Computed values

Ba2AuP (R3m)
functional: PET-OMAD-S (machine-learned potential)
G$_{H}$: 12.04 GPa
Young's modulus (Voigt–Reuss–Hill average): 31.59 GPa
C$_{11}$: 43.29 GPa
C$_{12}$: 22.63 GPa
C$_{13}$: 20.42 GPa
C$_{33}$: 38.37 GPa

trigonal ScYAlN$_{3}$ (P-3m1, trigonal)
functional: DD-r2SCANH
calculated min. direct gap: 2.321 eV

cubic NiTe$_{2}$ (Pa-3, cubic), on the lattice of PdTe2
functional: HSE12
calculated E$_{g}$: 0.00 eV
experiment: unstrained NiTe2 (P-3m1): band gap = 0 eV (a metal, no gap)

Mg2Zn3S4Se (Imm2)
functional: r2SCAN
remark: without LO-TO splitting
highest-frequency Γ mode without LO–TO splitting: 411 cm-1

cubic KRbNaInF$_{6}$ (F-43m, cubic)
functional: HSE06
calculated E$_{g}$: 7.67 eV

Ga5As3Sb2 (R3m)
functional: r2SCAN
cell parameter a: 4.145 Å
unit-cell parameter c: 50.76 Å
crystal density: 5.389 g/cm³
mean nearest-neighbor separation: 2.492 Å

tetragonal Sc$_{5}$Y$_{3}$N$_{8}$ (P4mm, tetragonal)
functional: optB88-vdW
remark: doubtful: it includes the strain energy of another functional's geometry
enthalpy of formation: -2.06 eV/atom

rhombohedral CdIn$_{4}$As$_{4}$S (R3m, rhombohedral), on the lattice of CdIn4Sb4S
functional: HSE06
calculated E$_{g}$: 0.00 eV